formula  symmetry  case  method  remark  result  observed
rhombohedral AgAl$_2$Cu$_2$  R$\bar{3}$m, rhombohedral  -  PET-OMat-S (machine-learned potential)  -  elastic constant C44 41.18 GPa; Poisson's ratio (Hill average) 0.347; longitudinal speed of sound in a polycrystal 4.940 km/s; transverse speed of sound in a polycrystal 2.390 km/s; elastic Debye temperature 327.6 K  -
tetragonal Pb$_4$Se$_5$Sn  I4/mmm, tetragonal  -  GFN1-xTB (tight binding)  without LO-TO splitting  highest zone-center phonon frequency 185 cm⁻¹  Pb0.8Sn0.2Se (alloy, Fm-3m): highest zone-centre phonon 49 cm⁻¹ (film, 300 K, infrared reflectance)
rock-salt TiN  Fm-3m  -  SevenNet-l3i5 (machine-learned potential)  -  volume 9.6 Å³ per atom  volume 9.51 Å³/atom (diffraction)
GST-124 (GeSb$_2$Te$_4$)  -  two-dimensional (2D) nanosheet, +0.75% equibiaxial in-plane strain  MS2  -  theoretical band gap 0.36 eV  -
hexagonal N$_2$Te  P6$_3$/mmc, hexagonal  fixed WN$_2$ cell  DFT-PBEsol  -  lowest optical phonon at the zone centre (negative if imaginary) -141.6 cm⁻¹  -
orthorhombic AsGaInP  Pmm2, orthorhombic  under biaxial strain of -0.5% in the (100) plane  HSE06@PBE  -  theoretical band gap 0.82 eV  -
monoclinic As$_2$MgO$_7$Zn  C2, monoclinic  -  DFT-PBE  doubtful: it includes the strain energy of another functional's geometry  formation energy -1.51 eV per atom  -
orthorhombic ditantalum pentoxide (Ta$_2$O$_5$)  Cmmm, orthorhombic  +1.5% strain applied along the [100] axis  PET-OMAD-S (machine-learned potential)  -  volume 13.9 Å³ per atom  unstrained Ta2O5 (Pmmm): volume 12.73 Å³/atom (diffraction)
cubic lanthanum aluminium oxide  -  -1% strain applied along the [001] axis  DFT-PBEsol  -  density 6.675 g/cm³; mean distance to the nearest neighbour 2.032 Å; shortest distance from La to its first shell of neighbours 2.654 Å; longest distance from La to its first shell of neighbours 2.671 Å; mean transverse strain 0.267 %  unstrained LaAlO3 (pseudocubic perovskite, R-3c): density 6.51 g/cm³ (single crystal, 298 K)
cubic Cd$_2$Mg  Fd$\bar{3}$m, cubic  fixed MgZn$_2$ cell  DFT-PBE  -  bulk modulus 196 GPa  -
monoclinic CNa$_4$O$_6$Zr  C2, monoclinic  -  PBE0@PBE  -  theoretical smallest direct gap 5.950 eV  -
tetragonal ordered Ga$_{0.25}$Sc$_{0.75}$N  P4/mmm, tetragonal  -  PET-OMat-S (machine-learned potential)  -  elastic constant C44 145.9 GPa; Poisson's ratio (Hill average) 0.213; longitudinal speed of sound in a polycrystal 8.752 km/s; transverse speed of sound in a polycrystal 5.286 km/s; elastic Debye temperature 777.8 K  -